Computed values

1. Ti₅Ir (Cmmm): SevenNet-l3i5 (machine-learned potential) E_form -0.4 eV per atom
2. ordered Mg₀.₅Zn₁.₅Pd (P6/mmm): PET-OMat-S (machine-learned potential) arithmetic mean of the Voigt and Reuss shear moduli 29.09 GPa, Hill-averaged Young's modulus 79.05 GPa, c11 112.2 GPa, c12 75.11 GPa, c13 71.39 GPa, c33 204.2 GPa
3. CuGaSe2 (P3m1): HSEsol (remark: without LO-TO splitting) ω_max(Γ) 304 cm⁻¹; vs expt.: CuGaSe2 (I-42d): highest zone-centre phonon 257 cm⁻¹ (polarised infrared reflectivity)
4. BaMgAl3 (I-4m2), +2% uniaxial strain along [100], other dimensions held: SevenNet-l3i5 (machine-learned potential) strain energy 1.868 meV per atom, axial stress under uniaxial loading (tensile positive) 1.168 GPa